beta-silicon nitride, +2.4% biaxial strain in the (0001) plane by SevenNet-l3i5 (machine-learned potential) → strain energy per atom 19.37 meV per atom, mean in-plane normal stress in the tension-positive convention 11.85 GPa
cubic cadmium telluride (CdTe2) (space group Pa-3, no. 205) by LDA (remark: doubtful: the gap is so narrow that the bands may be inverted) → reciprocal of the direction-averaged inverse hole effective mass 0.259 m_0
GaBNP (space group P-6m2), +1.6% uniaxial strain along [11-20] by HSE06@PBE → calculated energy band gap 0.63 eV
2H delafossite silver cobalt oxide by LDA → calculated energy band gap 0.25 eV
monoclinic Ag-Cu-Sn compound Ag2CuSn (space group Pm, no. 6), +1.2% biaxial strain in the (001) plane by SevenNet-0 (machine-learned potential) → V/N 17.9 Å³ per atom
Ga8Te3Se3S2 (space group P3m1) by r2SCAN+D4 → reciprocal of the direction-averaged inverse hole effective mass 0.288 m_0
graphite (carbon) (space group P6_3/mmc, no. 194) by LDA → lowest q = 0 optical phonon frequency ν_opt (minus sign if imaginary) 46.54 cm^-1
chalcopyrite zinc silicon phosphide (space group I-42d, no. 122) by CHGNet 0.3.0 (machine-learned potential) → elastic stiffness coefficient c44 21.51 GPa, ν (Hill average) 0.372, isotropic aggregate VP 4.721 km/s, transverse acoustic velocity vT in polycrystalline form 2.134 km/s, Debye temperature from elastic constants 267.1 K; vs lab value: Debye temperature = 445 K (chalcopyrite, calorimetric, 0 K value, low-temperature specific heat)
Co2PtPdNi4 (space group Pmmm) by GGA-PBEsol → crystal density 11.69 g/cm³, average nearest-neighbor distance 2.537 Å, a-axis lattice constant 3.588 Å, lattice parameter b 3.608 Å, lattice parameter c 7.181 Å, average distance from the Co site to its 12 nearest neighbors 2.542 Å
Pt2NiAg2Cu7 (space group Pmm2) by r2SCAN+rVV10 → V/N 12.9 Å³ per atom
monoclinic cobalt platinum nickel silicide (Co3PtNi4Si4) (space group Pm, no. 6), +3.6% shear strain between [010] and [100] by vdW-DF → calculated energy band gap 0.00 eV
TiF2Cl2 (space group Cmmm), -0.5% biaxial strain in the (010) plane by r2SCAN+D3(BJ) → first-shell Ti bond distance (max.) 1.933 Å, strain perpendicular to the (010) plane 0.108 %
rock-salt cesium fluoride by PBE+SOC → bulk modulus B 25 GPa; vs lab value: bulk modulus = 25 GPa (295 K, average of room-temperature measurements in Landolt-Börnstein)
α-titanium, +1% biaxial strain in the (0001) plane, other dimensions held by MACE-MPA-0 (machine-learned potential) → strain energy per atom 3.621 meV per atom, mean in-plane normal stress in the tension-positive convention 3.298 GPa
breithauptite (nickel antimonide) (space group P6_3/mmc, no. 194), -2% biaxial strain in the (0001) plane by GGA-PBEsol → V/N 16.5 Å³ per atom; vs lab value: unstrained NiSb (P63/mmc): volume = 17.28 Å³/atom (diffraction)
orthorhombic Cu2CoSnS4 (copper cobalt tin sulfide) (space group Fmm2, no. 42), +1% uniaxial strain along [001] by GGA-PBEsol → magnetization M 0.00 μB/atom